DFT results

Task: estimate the r²SCAN result for tetragonal ScTaO₄ (scandium tantalum oxide) (I4₁/a) (+1.12% [110]/[001] shear strain).
Answer: computed energy band gap 4.28 eV

Task: estimate the PW91 result for monoclinic ordered Ge₀.₂₅Si₀.₇₅O₂ (P2/m).
Answer: computed energy band gap 3.89 eV

Q: What does r²SCAN give for cubic SrB₆ (strontium boride) (Pm3̄m) (remark: doubtful: so small a gap may close between the k-points)?
A: The computed energy band gap is 0.04 eV.
Experiment gives it a band gap of 1.0 eV (cubic hexaboride (CaB6 type), 20 K, ARPES).

Task: estimate the r²SCAN result for hexagonal Sc₂YAlO₆ (scandium yttrium aluminum oxide) (P6̄m2).
Answer: computed energy band gap 3.99 eV

Task: estimate the r²SCAN result for tetragonal Fe-Co-Ni compound Fe₃CoNi₂ (P4/mmm).
Answer: computed energy band gap 0.00 eV

Task: estimate the GGA-PBE result for an atomically thin sheet of TiSn₂Se₆ (titanium tin selenide) (uniaxial ε = +3% along the shortest lattice translation) (remark: doubtful: the gap is so narrow that the bands may be crossed or inverted).
Answer: computed energy band gap 0.12 eV

Task: estimate the DFT-LDA result for hexagonal BN (P6₃/mmc) (optimized from the NiAs prototype).
Answer: computed energy band gap 1.82 eV
Experiment gives BN (phase not stated) a band gap of 6.4 eV (300 K, indirect).

Q: What does GW (G0W0 from PBE) give for Cu2ScGaO4 (P-3m1)?
A: The computed energy band gap is 2.20 eV.

Task: estimate the TPSS result for trigonal LaLuO₃ (lanthanum lutetium oxide) (P3m1) (+2.4% biaxial (0001) strain at constant perpendicular cell length).
Answer: computed energy band gap 4.20 eV
When unstrained LaLuO3 (perovskite, Pnma) is measured, the optical gap is 5.6 eV.

Task: estimate the PBE0@PBE result for hexagonal ordered In₀.₅Ga₀.₅S (P6̄m2).
Answer: computed energy band gap 2.52 eV

Q: What does GW (G0W0 from PBEsol) give for trigonal CaZnO₂ (calcium zinc oxide) (P3m1)?
A: The computed energy band gap is 3.18 eV.

Task: estimate the r²SCAN+D3(BJ) result for CdZn3S2Se2 (R3m) (-1.2% biaxial strain in the (11-20) plane).
Answer: computed energy band gap 1.87 eV

Task: estimate the HSE06@PBE result for an atomically thin sheet of ordered BiBr₁.₅I₁.₅.
Answer: computed energy band gap 3.45 eV

Q: What does WC give for tetragonal Be-Co compound Be₁₂Co (I4/mmm)?
A: The computed energy band gap is 0.00 eV.

Task: estimate the HSE06@PBE result for trigonal B₂AsSb (P3m1) (biaxially strained by -2.4% in the (0001) plane).
Answer: computed energy band gap 1.10 eV

Task: estimate the GGA-PBEsol result for hexagonal Ti₅Ge₃ (titanium germanide) (P6₃/mcm) (biaxially strained by -1% in the (0001) plane).
Answer: computed energy band gap 0.00 eV
In the lab, unstrained Ti5Ge3 (P63/mcm) shows a band gap of 0 eV (metallic, no gap).